Computed values

SnIn2Zn6Sc6 [#12] by SevenNet-l3i5 (machine-learned potential) (remark: without LO-TO splitting) → highest phonon wavenumber at q = 0 (without LO–TO splitting) 211 1/cm
Al3Zn2NiY3 [#189] by MACE-MPA-0 (machine-learned potential) → enthalpy of formation -0.5 eV/atom
In5NPSb3 [#8] by SevenNet-l3i5 (machine-learned potential) → Voigt–Reuss–Hill shear modulus 16.76 GPa, E_VRH 44.27 GPa, Poisson's ratio (Voigt–Reuss–Hill average) 0.321, isotropic aggregate VP 3.382 km/s, speed of sound (shear waves, polycrystal) 1.736 km/s, Debye characteristic temperature from elastic data 187.6 K
MoW2SiC4 [#156], P3m1-ordered, unlike-pair fraction 40% by LAK → calculated E_gap 0.0 eV
hexagonal InN by optPBE-vdW → V/N 16 Å³ per atom [observed: volume = 15.39 Å³/atom (diffraction)]
Pd2ZrSb [#194] by AM05 → enthalpy of formation -0.7 eV/atom
ScGaMgSe2STe [#1] by DFT-PBEsol → calculated minimum direct band gap 1.508 eV
In2CuAu2Ni [#156] by hybrid DFT (HSE06) (remark: doubtful: it includes the strain energy of another functional's geometry) → enthalpy of formation -0.1 eV/atom
TiCoAgO4 [#62] by DFT (r2SCAN) → maximum site-projected spin moment 3.010 μB
Bi2Ag3Ce [#164] by DFT-PBEsol → spin polarisation near the Fermi level 91.53 %, maximum site-projected spin moment 0.874 μB
Ga2Pd4Mg3 [#164], (0001) biaxial strain, ε∥ = +2.4%, ε⊥ = 0 by DFT (LDA) (remark: doubtful) → near-Fermi-level density of states (DOS, window half-width ≈ 0.2 eV) 0.381 states/eV per atom
AlCo8NbTi2 [#69], (001) biaxial strain, ε∥ = +2%, ε⊥ = 0 by hybrid DFT (HSE06) → near-Fermi-level density of states (DOS, window half-width ≈ 0.4 eV) 0.423 states/eV per atom